Simulation summary

Formula  Symmetry  System  Method  Remark  Result  experimental value
Pd3Zr  I4/mmm  fixed TaPd3 cell  DFT-PBEsol  -  density of states N(E) averaged over approximately EF ± 0.2 eV 0.388 states/eV per atom; average Fermi velocity 4.711 10⁵ m/s; free-carrier plasma energy averaged over all directions 4.402 eV; ab-plane unscreened plasma frequency 4.353 eV; Drude plasma frequency for light polarized along c 4.499 eV; ⟨ρλ⟩ (orientational average) 15.20 10⁻¹⁶ Ω m²  -
AlCoCuW  P4mm  -  HSE12  -  density of states N(E) averaged over approximately EF ± 0.2 eV 0.282 states/eV per atom; average Fermi velocity 6.657 10⁵ m/s  -
ReS3TeW  P3m1  sheared by +2.25% between the [0001] and [1-100] axes  r²SCAN+D3(BJ)  -  density of states N(E) averaged over approximately EF ± 0.2 eV 0.382 states/eV per atom; E(ε) − E(0) 0.425 meV atom⁻¹; tangential stress 0.306 GPa  -
BGd2  R-3m  -  HSE03  -  density of states N(E) averaged over approximately EF ± 0.2 eV 0.562 states/eV per atom; spin polarization around the Fermi energy -11.49 %; largest local magnetic moment (spin contribution) 7.268 μ_B  -
BaCdPt4  F-43m  -  DFT (LDA)  -  density of states N(E) averaged over approximately EF ± 0.2 eV 0.707 states/eV per atom  -
NiPdTe4  P2/m  sheared by +6.75% between the [001] and [010] axes  OFR2  -  density of states N(E) averaged over approximately EF ± 0.2 eV 0.489 states/eV per atom  -
barium pernitride (BaN2)  C2/c  -  DFT-PBEsol  -  density of states N(E) averaged over approximately EF ± 0.2 eV 0.458 states/eV per atom  -
CHf2N3Zr2  P-3m1  -  WC  -  density of states N(E) averaged over approximately EF ± 0.2 eV 0.264 states/eV per atom  -
Ta5Zr  Cmmm  -  hybrid DFT (HSE06)  -  density of states N(E) averaged over approximately EF ± 0.2 eV 1.083 states/eV per atom; modulus of rigidity (Hill average) 57.19 GPa; Young's modulus (Voigt–Reuss–Hill average) 154.7 GPa; νH 0.353; longitudinal wave speed cL in a polycrystal 4.145 km s⁻¹; shear sound speed (polycrystalline) 1.977 km s⁻¹  -
AlAu2CaMg  I-4m2  -  r²SCAN+SOC  -  density of states N(E) averaged over approximately EF ± 0.2 eV 0.461 states/eV per atom  -
CuRhSe2  R-3m  -  DFT-PBEsol  -  density of states N(E) averaged over approximately EF ± 0.2 eV 0.521 states/eV per atom; average Fermi velocity 4.137 10⁵ m/s  -
AgAl3Co2  P4/mmm  -  hybrid DFT (HSE06)  -  density of states N(E) averaged over approximately EF ± 0.2 eV 0.283 states/eV per atom  -
CuAl5  P-1  -  hybrid DFT (HSE06)  -  density of states N(E) averaged over approximately EF ± 0.2 eV 0.281 states/eV per atom  -
BaCo3O5Sr  Amm2  -  hybrid DFT (HSE06)  doubtful: the cell isn't fully relaxed  density of states N(E) averaged over approximately EF ± 0.2 eV 0.074 states/eV per atom; spin polarization around the Fermi energy -37.91 %; largest local magnetic moment (spin contribution) 2.629 μ_B  -
PPt3Y  P4mm  ε_biax = -3% in the (001) plane  hybrid DFT (HSE06)  -  density of states N(E) averaged over approximately EF ± 0.2 eV 0.281 states/eV per atom; E(ε) − E(0) 32.18 meV atom⁻¹; mean biaxial stress (tension positive) -10.71 GPa  -
Sc3InO  Pm-3m  -  DFT-PBEsol  -  density of states N(E) averaged over approximately EF ± 0.2 eV 0.634 states/eV per atom; modulus of rigidity (Hill average) 70.37 GPa; Young's modulus (Voigt–Reuss–Hill average) 173.5 GPa; C11 196.7 GPa; C12 63.90 GPa; C44 73.17 GPa  -
B19 MoRh  -  sheared by +4.5% between the [100] and [001] axes  r²SCAN+D3(BJ)-ATM  -  density of states N(E) averaged over approximately EF ± 0.2 eV 0.707 states/eV per atom; average Fermi velocity 5.201 10⁵ m/s; E(ε) − E(0) 10.25 meV atom⁻¹; tangential stress 5.073 GPa  -
CsCl-type rhodium aluminide  -  -  v2-sregTM  -  density of states N(E) averaged over approximately EF ± 0.2 eV 0.274 states/eV per atom; average Fermi velocity 5.593 10⁵ m/s  -
CuAu-type MnRh  -  -  r²SCAN+rVV10  -  density of states N(E) averaged over approximately EF ± 0.2 eV 0.797 states/eV per atom; average Fermi velocity 4.053 10⁵ m/s; spin polarization around the Fermi energy 68.97 %; largest local magnetic moment (spin contribution) 3.744 μ_B  ordered moment = 2.3 μB (tetragonal CuAu (L1_0) type, for Mn, 77 K, neutron diffraction)
N2Sc4SeSn  P-6m2  fixed Sc4SnC2Se cell  HISS  -  density of states N(E) averaged over approximately EF ± 0.2 eV 0.304 states/eV per atom  -
Au3Ta  P63/mmc  -  DFT (r2SCAN)  -  density of states N(E) averaged over approximately EF ± 0.2 eV 0.740 states/eV per atom  -
CuNi4Ti  F-43m  -  TM  doubtful  density of states N(E) averaged over approximately EF ± 0.2 eV 0.608 states/eV per atom  -
BHf3P2Ru3  P-62m  -  DFT-PBEsol  -  density of states N(E) averaged over approximately EF ± 0.2 eV 0.410 states/eV per atom; modulus of rigidity (Hill average) 126.0 GPa; Young's modulus (Voigt–Reuss–Hill average) 321.9 GPa; C11 404.6 GPa; C12 150.9 GPa; C13 177.7 GPa  -
Ru3Co2Al5  P2/m  -  r²SCAN+rVV10  -  density of states N(E) averaged over approximately EF ± 0.2 eV 0.598 states/eV per atom  -
GaTaZr  P4/nmm  -  hybrid DFT (HSE06)  -  density of states N(E) averaged over approximately EF ± 0.2 eV 0.581 states/eV per atom  -
D03 Fe3Ge  -  -1.2% axial strain in the [111] direction  BEEF-vdW  -  density of states N(E) averaged over approximately EF ± 0.2 eV 0.854 states/eV per atom; average Fermi velocity 3.173 10⁵ m/s; spin polarization around the Fermi energy -24.89 %; largest local magnetic moment (spin contribution) 2.528 μ_B; E(ε) − E(0) 1.763 meV atom⁻¹; uniaxial stress (+ tensile, − compressive) -3.819 GPa  unstrained Fe3Ge (Pm-3m): ordered moment = 2.2 μB (for Fe, magnetization and Mossbauer spectroscopy)
LiFeSeS  I212121  -  r²SCAN+rVV10  not the ground state; doubtful  density of states N(E) averaged over approximately EF ± 0.2 eV 0.673 states/eV per atom  -
Ge2NbTi3  I4mm  -  optB88-vdW  -  density of states N(E) averaged over approximately EF ± 0.2 eV 0.787 states/eV per atom  -
BiNiSc2  Amm2  -  DFT-PBEsol  -  density of states N(E) averaged over approximately EF ± 0.2 eV 0.621 states/eV per atom; average Fermi velocity 2.857 10⁵ m/s; modulus of rigidity (Hill average) 43.45 GPa; Young's modulus (Voigt–Reuss–Hill average) 111.7 GPa; νH 0.285; longitudinal wave speed cL in a polycrystal 4.469 km s⁻¹  -
Cu2Ti3  I4/mmm  under 4 GPa  optB88-vdW  -  density of states N(E) averaged over approximately EF ± 0.2 eV 1.047 states/eV per atom  -
AgSr2  Pnnm  under 1 GPa  hybrid DFT (HSE06)  doubtful: the k-mesh, or the interpolation on it, may be too coarse  density of states N(E) averaged over approximately EF ± 0.2 eV 0.639 states/eV per atom  -
NbCoCu4  F-43m  -  WC  -  density of states N(E) averaged over approximately EF ± 0.2 eV 0.427 states/eV per atom  -